Computed values

Crystal & Space group & Method & Volume [Å3/atom] & measured \\
\hline
α-lithium nitride & - & B3LYP & 10.8 & volume 11.36 Å³/atom (diffraction) \\
trinickel silicide (Ni3Si) & Pm-3m, cubic & HSE06+D3 & 9.9 & - \\
orthorhombic samarium aluminate & - & vdW-DF2 & 11.2 & volume 10.46 Å³/atom (diffraction) \\
D022 niobium trialuminide & I4/mmm, tetragonal & PBEsol & 15.7 & - \\
B2 GaRh & Pm-3m, cubic & PET-OMATPES (a learned potential that was trained on r²SCAN), at its own relaxed structure and not DFT's & 13.6 & volume 13.55 Å³/atom (diffraction) \\
chalcopyrite cadmium tin phosphide & - & HSE06 & 25.5 & - \\
ScAlO3 perovskite & Pnma & RPBE & 9.8 & volume 9.30 Å³/atom (283 K, diffraction) \\
L21 SnHfRu2 & - & SCAN & 16.2 & - \\
orthorhombic heptachromium tricarbide & - & SCAN & 9.2 & volume 9.63 Å³/atom (diffraction) \\
K & Im-3m & AM05 & 74.1 & volume 72.23 Å³/atom (78 K, diffraction) \\
orthorhombic potassium cyanide & Pmmn, orthorhombic & MACE-MPA-0 (a learned potential that was trained on PBE), at its own relaxed structure and not DFT's & 23.1 & - \\
rutile MgF2 & P42/mnm & LDA & 10.4 & volume 10.73 Å³/atom (diffraction) \\